Calculated properties

| Crystal | Space group | System | Method | Remark | Cell volume per atom [Å³ per atom] | observed |
|---|---|---|---|---|---|---|
| RuMn3Y2Si4 | C222 | - | HISS | doubtful | 17 | - |
| La6As2SbP3 | C2/m | - | MACE-MPA-0 (machine-learned potential) | - | 30 | - |
| Al2In2N3Sb | Pm | biaxially strained by +3% in the (100) plane | r2SCAN+SOC | - | 17 | - |
| β-strontium carbodiimide | - | external pressure of 4 GPa | PET-OMat-S (machine-learned potential) | - | 17 | SrCN2 (R-3m) at ambient pressure: volume = 17.12 Å³/atom (293 K, diffraction) |